Computed values

rhombohedral LAO (11-20) surface [R-3c], 8.0 Å film
functional: PBEsol
computed smallest direct gap: 3.852 eV
experimental value: bulk LaAlO3 (R-3c): band gap 5.6 eV (single crystal, optical measurement)

MoSTe [R3m]
functional: WC
computed smallest direct gap: 1.538 eV

GaAl3O6 [R-3]
functional: PBE+D3(BJ)
computed smallest direct gap: 4.769 eV
experimental value: GaAl3O6 (alloy, R-3c): band gap 7.88 eV (film, XPS energy-loss onset)

GeSiO4 [I41md], (110) surface, 6.5 Å film
functional: PBE0
computed smallest direct gap: 5.607 eV

potassium fluoride (KF) [Fm-3m], (1 1 0) face, 20.6 Å film
functional: HSE06@PBE
computed smallest direct gap: 6.681 eV
experimental value: bulk KF (rocksalt, Fm-3m): band gap 10.7 eV

Mg2SnO4 [Pbam], (100) surface, 10.4 Å film
functional: HSE06
computed smallest direct gap: 3.406 eV

zinc-blende copper iodide (1 1 0) surface, 10.6 Å film
functional: HSE06+D3(BJ)
computed smallest direct gap: 2.943 eV
experimental value: bulk CuI (γ, F-43m): band gap 3.1 eV (direct)

alpha-germanium monosulfide, free-standing 2D crystal, 1 layer
functional: HSE06@PBE
computed smallest direct gap: 2.494 eV
experimental value: bulk GeS (Pnma): smallest direct gap 1.7 eV (single crystal, 20 K, photoreflectance)

zinc-blende silicon carbide (1 1 0) surface, 9.2 Å film, hydrogen-capped
functional: GLLB-SC
computed smallest direct gap: 3.470 eV
experimental value: bulk SiC (3C, F-43m): smallest direct gap 6.0 eV (298 K)

Zn2CdS3 (1 0 0) surface [Cmc21], 11.9 Å film
functional: HSE06@PBE
computed smallest direct gap: 3.275 eV

Pb2SSe [R3m]
functional: HSE06@PBE
computed smallest direct gap: 0.466 eV
experimental value: PbS0.5Se0.5 (alloy, Fm-3m): band gap 0.33 eV (300 K)

WMoO6 [Amm2]
functional: PBE
remark: doubtful: the gap is so narrow that the bands may be crossed or inverted
computed smallest direct gap: 0.878 eV

zinc-blende cadmium sulphide (1 1 0) surface, 6.2 Å film
functional: HSE06
computed smallest direct gap: 2.819 eV
experimental value: bulk CdS (sphalerite, F-43m): band gap 2.42 eV (298 K)

orthorhombic antimony triselenide
functional: r²SCAN
computed smallest direct gap: 1.042 eV
experimental value: smallest direct gap 1.17 eV (orthorhombic, 298 K)

zirconium titanate (ZrTiO4) [P21/m]
functional: HSEsol
computed smallest direct gap: 5.139 eV
experimental value: ZrTiO4 (alloy, Pbcn): band gap 3.65 eV (diffuse reflectance at room temperature)

tetragonal hafnia (1 0 0) surface, 5.4 Å film
functional: HSE06@PBE
computed smallest direct gap: 4.290 eV
experimental value: bulk HfO2 (monoclinic, P21/c): smallest direct gap 5.61 eV (powder, 300 K, diffuse reflectance)

β-zirconium nitride chloride, free-standing 2D crystal, 2 layers
functional: HSE06
computed smallest direct gap: 3.264 eV
experimental value: bulk ZrNCl (R-3m): smallest direct gap 3.4 eV (at an unstated temperature, by optical absorption)

boron nitride (BN) [F-43m], (1 1 0) face, 5.1 Å film
functional: PBE0@PBE
computed smallest direct gap: 5.559 eV
experimental value: BN (hexagonal (h-BN), P63/mmc): smallest direct gap 6.4 eV (film, 300 K, photocurrent spectroscopy)

WMoTe4 [Pmma], free-standing 2D crystal, 1 layer
functional: optB88-vdW
computed smallest direct gap: 1.114 eV

BiAsSeTe2 [R3m], free-standing 2D crystal, 2 layers
functional: HSE06@PBE
computed smallest direct gap: 0.779 eV

matlockite-type BaFCl (1 0 0) surface, 6.5 Å film
functional: PBE0@PBE
computed smallest direct gap: 6.466 eV

MoSeTe [P-3m1], free-standing 2D crystal, 4 layers
functional: r²SCAN
computed smallest direct gap: 1.391 eV

wurtzite aluminum phosphide (10-10) surface [P63mc], 10.0 Å film
functional: r2SCAN+D4
computed smallest direct gap: 2.345 eV
experimental value: bulk AlP (cubic, F-43m): smallest direct gap 3.6 eV (4.2 K, at Γ point)

SrCa4S5 (11-20) surface [R-3m], 4.0 Å film
functional: PBEsol
computed smallest direct gap: 2.877 eV

ZrSnS4 (1 1 0) surface [Imma], 7.6 Å film
functional: HSE06@PBE
computed smallest direct gap: 1.927 eV

lanthanum yttrium oxide (LaYO3) [C2/m], (0 1 0) face, 5.7 Å film
functional: HSE06@PBE
computed smallest direct gap: 3.875 eV

AlBN2 (11-20) surface [R3m], 7.2 Å film
functional: PBEsol
computed smallest direct gap: 1.931 eV

rock-salt lead telluride (0 0 1) surface [Fm-3m], 16.1 Å film
functional: PBEsol
computed smallest direct gap: 0.771 eV
experimental value: bulk PbTe (rocksalt, Fm-3m): smallest direct gap 0.32 eV (300 K)

c-silicon
functional: HSE06
computed smallest direct gap: 3.331 eV
experimental value: smallest direct gap 3.35 eV (diamond, 0 K, at zone centre)

1T-HfS2 [P-3m1], sheet, 2 layers
functional: r2SCAN+D3(BJ)
computed smallest direct gap: 2.390 eV

In2PAs (11-20) surface [P3m1], 8.6 Å film
functional: PBE
computed smallest direct gap: 1.218 eV

IGZO (InGaZnO4) [R3m]
functional: PBE0+D3(BJ)-ATM
computed smallest direct gap: 3.846 eV
experimental value: InGaZnO4 (R-3m): band gap 3.27 eV (powder, optical gap)